compound & space group & system & expt. & theory & volume per atom [Å³ per atom] \\
\hline
C15H15N3O2 & P-1 & at 3 GPa & C15H15N3O2 (P-1) at ambient pressure: volume 9.46 Å³/atom (120 K, diffraction) & SevenNet-0+D3(BJ) (machine-learned potential) & 7.7 \\
Sn3SiS4Se4 & P2/m & - & - & HSE06+D3 & 24.1 \\